{"compound": "L10 iron platinum", "space_group": "P4/mmm", "method": "SevenNet-0 (machine-learned potential)", "V/N [Å³ per atom]": 14.1, "lab value": "volume = 13.70 Å³/atom (diffraction)"}
{"compound": "Zr₂Sn₃S₇Se₃", "space_group": "P3m1", "method": "HSE06+D3(BJ)", "calculated direct gap Eg,dir [eV]": 1.867, "directionally averaged hole effective mass (harmonic mean) [m_e]": 0.335}
{"compound": "KLiSe", "space_group": "P4/nmm", "system": "at 4.5 GPa", "method": "GW (G0W0@PBEsol)", "calculated direct gap Eg,dir [eV]": 4.846}
{"compound": "NbPtAl₂", "space_group": "Cmmm", "method": "AM05", "V/N [Å³ per atom]": 15.3}
{"compound": "BaPd₂Au", "space_group": "R3̄m", "method": "DFT-PBEsol", "min. optical phonon freq. at Γ (imag. as negative) [cm-1]": 39.26, "ab-plane electron-phonon resistivity at room temperature [μΩ·cm]": 6.630, "phonon resistivity ρph parallel to c at room temperature [μΩ·cm]": 47.91, "electron-phonon coupling strength λ": 0.210, "electron mean free path λ (300 K) [nm]": 16.96}
{"compound": "Hg₂Zn₃S₂Se₃", "space_group": "R3m", "method": "Stillinger-Weber (force field)", "V/N [Å³ per atom]": 23.7}
{"compound": "RuGa₂", "space_group": "Fddd", "system": "+0.75% biaxial strain in the (001) plane", "method": "r2SCAN+rVV10", "calculated VBM–CBM gap [eV]": 0.33, "lab value": "unstrained RuGa2 (Fddd): optical gap = 0.85 eV (300 K, direct)"}
{"compound": "MgLuAlO4", "space_group": "Imma", "method": "r2SCAN+D3(BJ)", "static relative permittivity": 11.7}
{"compound": "Ta₈AlGaGe₂", "space_group": "P422", "system": "+2.4% biaxial strain in the (001) plane", "method": "PET-OMAD-S (machine-learned potential)", "V/N [Å³ per atom]": 17.0}
{"compound": "BiTeS", "space_group": "P1", "method": "DFT-PBEsol", "V/N [Å³ per atom]": 30.5}
{"compound": "SrMgScPt₂", "space_group": "F222", "method": "DFT (r2SCAN)", "near-Fermi-level density of states (DOS, window half-width ≈ 0.4 eV) [states/eV per atom]": 0.487}
{"compound": "SnPb₃SSe₂Te", "space_group": "Pmm2", "method": "DFT-PBEsol", "formation energy [eV atom⁻¹]": -0.45}
{"compound": "ZrCu₂Ni₂Ga", "space_group": "Imm2", "system": "+1% biaxial strain in the (001) plane, other dimensions held", "method": "PET-OMat-S (machine-learned potential)", "remark": "without LO-TO splitting", "top zone-centre optical mode [cm-1]": 346}
{"compound": "ScInS2", "space_group": "P63/mmc", "system": "-4.5% biaxial strain in the (0001) plane, other dimensions held", "method": "PBEsol+D3(BJ)-ATM", "calculated VBM–CBM gap [eV]": 0.00}
{"compound": "SrMg₂H₆", "space_group": "P4/mmm", "system": "at 12 GPa", "method": "DFT-PBEsol", "V/N [Å³ per atom]": 10.3}
{"compound": "SrLi₂Al₃", "space_group": "P6/mmm", "method": "DFT (LDA)", "calculated VBM–CBM gap [eV]": 0.00}